crystal & symmetry & system & functional & remark & result & expt. \\
\hline
orthorhombic ordered W0.25Mo0.75Se2 & Pmm2 & ε_biax = -0.75% in the (010) plane & GLLB-SC & - & hole mass (harmonic mean over directions) 1.039 m_e & - \\
rhombohedral CrKSe2 & R-3m & - & PW91 & - & largest spin moment on one atom 3.108 μB & - \\
monoclinic cesium tetrachloromercurate (Cs2HgCl4) & P21 & ε_biax = +1.6% in the (010) plane & PBEsol+D3(BJ) & doubtful: it relaxed to a cell whose proportions differ from the given one's by over 8% & hole mass (harmonic mean over directions) 0.980 m_e; energy relative to the unstrained cell 1.708 meV/atom; mean in-plane stress, positive in tension 0.510 GPa & - \\
cubic lead titanate & - & - & CHGNet 0.3.0 (machine-learned potential) & - & volume 12.6 Å³/atom & PbTiO3 (P4mm): volume = 12.67 Å³/atom (158 K, diffraction) \\